Computed values

| compound | space group | system | functional | atomic volume [Å3/atom] | observed |
|---|---|---|---|---|---|
| HgIn | R-3m, rhombohedral | - | MACE-MPA-0 (machine-learned potential) | 27 | volume = 24.25 Å³/atom (diffraction) |
| In2Ga3As5 | R3m, rhombohedral | - | r2SCAN | 25 | - |
| CsCl-type caesium auride | Pm-3m, cubic | at 2 GPa | r2SCAN | 35 | CsAu (Pm-3m) at ambient pressure: volume = 38.71 Å³/atom (diffraction) |
| CaGa5 | F-43m, cubic | at 1 GPa | PET-MAD-S 1.6 (machine-learned potential) | 19 | - |